DFT results

DFT (PBE) predicts that Ba2TiTaO6 (P4/mmm) (-3% equibiaxial strain in (001)) has a volume per atom of 13.1 Å3/atom.
DFT (PBE) predicts that ZrZnP (P-62m) has a volume per atom of 16.2 Å3/atom.
Experimentally, unstrained AgCl (Fm-3m) has a volume of 21.33 Å³/atom (diffraction). PBE+D3(BJ) predicts that rock-salt AgCl (Fm-3m) (+1.6% equibiaxial strain in (111)) has a volume per atom of 21.3 Å3/atom.
LAK predicts that MnCo2NiB2 (Cm) (remark: doubtful) has a volume per atom of 9.4 Å3/atom.
MEAM (force field) predicts that L10 FePd (P4/mmm) (at 10 GPa) has a volume per atom of 12.9 Å3/atom.
DFT (PBEsol) predicts that Pb2SSe (R-3m) has a volume per atom of 26.9 Å3/atom.
As measured, unstrained SiC (P3m1) has a volume of 10.34 Å³/atom (diffraction). EDIP (force field) gives 10H-SiC (P3m1) (ε_[0001] = -2.4%, uniaxial) a volume per atom of 10.2 Å3/atom.
PET-OMAD-S (machine-learned potential) predicts that La2AuAgAl6 (P4mm) has a volume per atom of 20.4 Å3/atom.
r2SCAN meta-GGA predicts that YScGa2N4 (R-3m) has a volume per atom of 11.2 Å3/atom.
SevenNet-l3i5+D3(BJ) (machine-learned potential) predicts that Ti2N2S (Cmc21) has a volume per atom of 16.9 Å3/atom.
MACE-MPA-0 (machine-learned potential) gives BaSr2Ru3O9 (P4/mmm) (-3% uniaxial strain along [100]) a volume per atom of 12.8 Å3/atom.
DFT (PBE) predicts that Ti4MoCN4 (Imm2) has a volume per atom of 9.8 Å3/atom.
MACE-MPA-0+D3(BJ) (machine-learned potential) predicts that Pb3ZnS4 (R-3m) (1 GPa) has a volume per atom of 22.9 Å3/atom.
MACE-MPA-0 (machine-learned potential) predicts that Zr4Co7Ge6 (Im-3m) (ε_[001] = +0.5%, uniaxial) has a volume per atom of 14.6 Å3/atom.
DFT (PBE) gives Zn2STe (P-4m2) (-2% equibiaxial strain in (001)) a volume per atom of 24.2 Å3/atom.
LAK predicts that Al4C2Ge (R3m) (6 GPa) has a volume per atom of 13.6 Å3/atom.
DFT (PBEsol) gives HfTlAlBi2 (P-4m2) (-2.4% equibiaxial strain in (100)) a volume per atom of 30.0 Å3/atom.
DFT (PBEsol) predicts that Ga3AlP3As (R3m) (-1.5% equibiaxial strain in (11-20)) has a volume per atom of 20.3 Å3/atom.
DFT (PBEsol) gives MnFePtNi9 (P4mm) a volume per atom of 11.0 Å3/atom.
MACE-MPA-0 (machine-learned potential) predicts that MnNi4 (R-3m) has a volume per atom of 11.1 Å3/atom.
DFT-LDA gives Cr2OSI2 (Pmm2) a volume per atom of 21.8 Å3/atom.
DFT (PBEsol) predicts that GeSi9 (I-4) has a volume per atom of 20.3 Å3/atom.
PET-OMAD-S (machine-learned potential) gives Hf3MoTi2N6 (C2/m) a volume per atom of 10.5 Å3/atom.
In experiments on Sr2CuO2Br2 (I4/mmm), the volume is 19.50 Å³/atom (diffraction). r²SCAN+D3(BJ) predicts that Sr2CuO2Br2 (I4/mmm) has a volume per atom of 19.5 Å3/atom.